{"formula": "InTiPd₂", "sg": "Fm3̄m", "xc": "PET-MAD (a learned potential that was trained on r2SCAN), at its own relaxed structure and not DFT's", "volume [Å³/atom]": 16}
{"formula": "A15 IrTi₃", "sg": "Pm3̄n", "xc": "DFT-HSE06", "volume [Å³/atom]": 16, "experiment": "volume 15.64 Å³/atom (diffraction)"}